Computed values

Formula  Symmetry  Theory  Result  experiment
fcc Cs  -  PBE0  unit-cell edge length a 7.872 angstrom  -
ottemannite Sn₂S₃  Pnma, orthorhombic  r2SCANh  unit-cell edge length a 9.166 angstrom; b lattice parameter 3.747 angstrom; c 14.485 angstrom  a = 8.878, b = 3.751, c = 14.02 Å (diffraction, on the paper's own axes)
NbSe₃  P2₁/m, monoclinic  AM05  unit-cell edge length a 10.662 angstrom; b lattice parameter 3.452 angstrom; c 15.871 angstrom; angle between the a and c axes 111.66 °  -
D022 TaAl₃  -  PBE0  unit-cell edge length a 3.833 angstrom; c 8.526 angstrom  a = 5.433 Å (D0_22, enlarged cell, a is sqrt2 times conventional)
LaVO4  P21/c  revPBE  unit-cell edge length a 6.809 angstrom; b lattice parameter 7.396 angstrom; c 8.548 angstrom; angle between the a and c axes 125.36 °  b = 7.276, c = 6.724 Å (monoclinic monazite, 300 K, P21/n setting, powder XRD, on the paper's own axes)
K2Mo3O10  C2/c  B3LYP  unit-cell edge length a 14.357 angstrom; b lattice parameter 8.684 angstrom; c 8.691 angstrom; angle between the a and c axes 98.25 °  -
HoN  Fm-3m, cubic  DFT-PBEsol  unit-cell edge length a 4.821 angstrom  a = 4.87 Å (powder)
Na₂In₂GeSe₆  Cc, monoclinic  AM05  unit-cell edge length a 12.670 angstrom; b lattice parameter 8.402 angstrom; c 12.942 angstrom; angle between the a and c axes 108.30 °  -
V₂AlC MAX phase  -  vdW-DF-cx  unit-cell edge length a 2.884 angstrom; c 13.062 angstrom  a = 2.918 Å (powder, X-ray diffraction)
GdSi  Pnma, orthorhombic  DFT-PBE  unit-cell edge length a 8.024 angstrom; b lattice parameter 3.869 angstrom; c 5.769 angstrom  a = 7.973, b = 3.858, c = 5.753 Å (diffraction, on the paper's own axes)
ε-Cu3Sn  Cmcm  AM05  unit-cell edge length a 5.436 angstrom; b lattice parameter 47.473 angstrom; c 4.271 angstrom  a = 5.52, b = 47.79, c = 4.333 Å (293 K, diffraction, on the paper's own axes)
Pd₂ZrGa  Fm-3m, cubic  BEEF-vdW  unit-cell edge length a 6.495 angstrom  a = 6.375 Å (polycrystal, powder XRD)
SrB₄O₇  Pmn2₁, orthorhombic  r2SCAN+D4  unit-cell edge length a 10.689 angstrom; b lattice parameter 4.418 angstrom; c 4.228 angstrom  a = 10.711, b = 4.427, c = 4.235 Å (diffraction, on the paper's own axes)
Cr2AlC MAX phase  P63/mmc  optB86b-vdW  unit-cell edge length a 2.834 angstrom; c 12.652 angstrom  a = 2.86, c = 12.8 Å
GdPd  Cmcm, orthorhombic  r2SCAN+D4  unit-cell edge length a 3.764 angstrom; b lattice parameter 10.634 angstrom; c 4.526 angstrom  a = 3.736, b = 10.55, c = 4.548 Å (diffraction, on the paper's own axes)
yellow-phase CsPbI₃  -  PBE0  unit-cell edge length a 10.776 angstrom; b lattice parameter 4.852 angstrom; c 18.096 angstrom  a = 10.45, b = 4.796, c = 17.76 Å (295 K, diffraction, on the paper's own axes)